{"formula": "Rb2HgF4", "sg": "I4/mmm", "case": "pressure: 0.5 GPa", "xc": "AM05", "hole conductivity effective mass (directional harmonic mean) [m₀]": 0.831}
{"formula": "NbTe2", "case": "sheet, on the lattice of VTe2", "xc": "DFT-PBE", "nearest-neighbor distance averaged over all atoms [angstrom]": 2.802, "thickness t measured between outermost atomic centres [angstrom]": 3.759, "mean bond length between the Nb site and its 6 nearest neighbours [angstrom]": 2.802}
{"formula": "KLaSn2O6", "sg": "P4/mmm", "xc": "DFT-PBEsol", "calculated energy gap [eV]": 1.41}
{"formula": "BaFeO3", "sg": "Pm-3m", "case": "[001], [110] shear strain component = +1.5%", "xc": "MACE-MPA-0 (machine-learned potential)", "total energy per atom referenced to zero strain [meV per atom]": 0.743, "shear stress component [GPa]": 1.215}
{"formula": "WSe3", "sg": "P4/nmm", "xc": "DFT-PBE", "remark": "doubtful", "c-axis lattice parameter [angstrom]": 6.636}
{"formula": "Y2S2Se", "sg": "P-3m1", "xc": "RPBE", "remark": "doubtful: it includes the strain energy of another functional's geometry", "formation enthalpy [eV/atom]": -1.59}
{"formula": "half-Heusler titanium cobalt antimonide", "case": "biaxially strained by -1% in the (111) plane", "xc": "revPBE", "total energy per atom referenced to zero strain [meV per atom]": 2.575}
{"formula": "Ta4MoC5", "sg": "R-3m", "case": "(10-10) biaxial strain, ε_∥ = +1.5%, ε_⊥ = 0", "xc": "DFT-PBEsol", "electronic density of states near the Fermi level (within about 0.2 eV) [states/eV per atom]": 0.370, "total energy per atom referenced to zero strain [meV per atom]": 11.67, "avg. in-plane stress (+ = tension) [GPa]": 11.62}
{"formula": "wurtzite indium(III) nitride", "xc": "PBE+SOC", "formation enthalpy [eV/atom]": -0.03, "measured": "formation enthalpy -4.8 kcal/mol (298 K)"}
{"formula": "Pb3ZrNb2O9", "sg": "Cmmm", "case": "biaxially strained by +1.6% in the (001) plane", "xc": "DFT (r2SCAN)", "maximum first-shell Zr–neighbour separation r_max [angstrom]": 2.132, "strain along the (001) plane normal [%]": -0.986}
{"formula": "CdAg", "sg": "Pm-3m", "xc": "DFT-PBE", "V/N [Å3/atom]": 19.4, "measured": "volume 18.46 Å³/atom (diffraction)"}
{"formula": "MgLa2TiO6", "sg": "P2_1/c", "case": "biaxially strained by -3% in the (001) plane", "xc": "PET-MAD-S 1.6 (machine-learned potential)", "V/N [Å3/atom]": 11.7, "measured": "unstrained MgLa2TiO6 (P21/c): volume 12.10 Å³/atom (diffraction)"}
{"formula": "Mg3ZnO4", "sg": "Imm2", "case": "uniaxially strained by +2% along [100]", "xc": "MACE-MPA-0 (machine-learned potential)", "V/N [Å3/atom]": 11.4}
{"formula": "Mg2HgPAs", "sg": "P3m1", "xc": "DFT-PBE", "remark": "without LO-TO splitting", "ω_max(Γ) [1/cm]": 272}
{"formula": "SnMoS4", "sg": "P-6m2", "case": "uniaxially strained by +3% along [0001]", "xc": "PBE+D3(BJ)", "V/N [Å3/atom]": 20.0}
{"formula": "wurtzite InP", "sg": "P63mc", "xc": "DFT (r2SCAN)", "bulk modulus B [GPa]": 68, "measured": "InP (cubic, F-43m): bulk modulus 71 GPa"}